Computed values

monoclinic Cu2GeS3 / B3LYP / calculated Eg (direct): 1.39 eV; vs experiment: band gap 1.59 eV (exciton photoluminescence)
orthorhombic PrLuSe3 [Cmcm, No. 63], geometry: r2SCAN-rVV10 / HLE17 (remark: 4f levels left out) / calculated Eg (direct): 1.57 eV
Ba2GaSe4 [P21/c], on the r2SCAN+rVV10 structure / G₀W₀@r2SCAN / calculated Eg (direct): 2.53 eV; vs experiment: band gap 1.63 eV (UV/vis/NIR diffuse reflectance)
monoclinic BaGa4Se7 [Pc, No. 7] / HSE06 / calculated Eg (direct): 2.56 eV; vs experiment: band gap 2.64 eV
monoclinic RbBa2P5O15 [Pc, No. 7], using the r²SCAN-relaxed structure / G₀W₀@HSE06 / calculated Eg (direct): 9.24 eV
HoCoO3 [Pnma] / r2SCAN0 (remark: 4f levels left out) / calculated Eg (direct): 4.63 eV
cubic KF [Fm-3m, No. 225], using the r²SCAN-relaxed structure / G₀W₀@PBE / calculated Eg (direct): 10.37 eV; vs experiment: band gap 10.7 eV (rocksalt)
orthorhombic Ba8Sn4S15 [Pca21, No. 29] / GGA-PBE / calculated Eg (direct): 2.05 eV; vs experiment: band gap 2.31 eV (orthorhombic)
orthorhombic Li4GeS4 [Pnma, No. 62], using the r²SCAN-relaxed structure / DD-r2SCANH with spin-orbit coupling / calculated Eg (direct): 4.59 eV; vs experiment: band gap 4.13 eV (orthorhombic)
TeCl4 [C2/c] / r2SCAN0 / calculated Eg (direct): 4.96 eV
monoclinic GaTe [C2/m, No. 12] / r2SCANh / calculated Eg (direct): 1.99 eV; vs experiment: band gap 1.8 eV (layered, 0 K)
wadeite-type K2Si4O9 / r2SCAN0 / calculated Eg (direct): 8.28 eV
wurtzite CdSe [P63mc, No. 186], geometry: r2SCAN-rVV10 / PBE0 / calculated Eg (direct): 2.18 eV; vs experiment: band gap 1.74 eV (hexagonal)
pyrochlore Yb2Ti2O7 / r2SCAN0 / calculated Eg (direct): 5.60 eV
β-K2SO4-type Tl2SeO4 / PBE0 (remark: it relaxed far from the starting structure) / calculated Eg (direct): 5.51 eV
beta-GeS2, geometry: r2SCAN-rVV10 / HISS / calculated Eg (direct): 3.99 eV
α-MgH2 [P42/mnm] / PBE0 / calculated Eg (direct): 6.52 eV
scheelite-type PbWO4 / HSE06 / calculated Eg (direct): 4.70 eV; vs experiment: optical gap 4.2 eV (room-temperature reflectance maximum)
Cs2AgSbCl6 double perovskite / GGA-PBEsol / calculated Eg (direct): 2.25 eV
CrCl3 [C2/m] / GGA-PBE / calculated Eg (direct): 1.75 eV; vs experiment: optical gap 3.1 eV (monoclinic layered, optical transmission)
orthorhombic SrTa2O6 [Pnma, No. 62], using the r²SCAN-relaxed structure / G₀W₀@r2SCAN / calculated Eg (direct): 5.33 eV; vs experiment: band gap 4.4 eV (orthorhombic)
cubic BaSrTi2O6 [Fm-3m, No. 225], using the r²SCAN-relaxed structure / PBE0 / calculated Eg (direct): 4.02 eV; vs experiment: BaSrTi2O6 (alloy, Pm-3m): smallest direct gap 3.96 eV (film, optical transmittance)
hexagonal perovskite Ba5Nb4O15, using the r²SCAN-relaxed structure / QSGW with the vertex / calculated Eg (direct): 5.21 eV; vs experiment: smallest direct gap 3.9 eV (powder, diffuse reflectance)
zinc-blende ZnSe [F-43m], on the r2SCAN structure / r2SCANh / calculated Eg (direct): 2.47 eV; vs experiment: band gap 2.7 eV (zincblende, 298 K)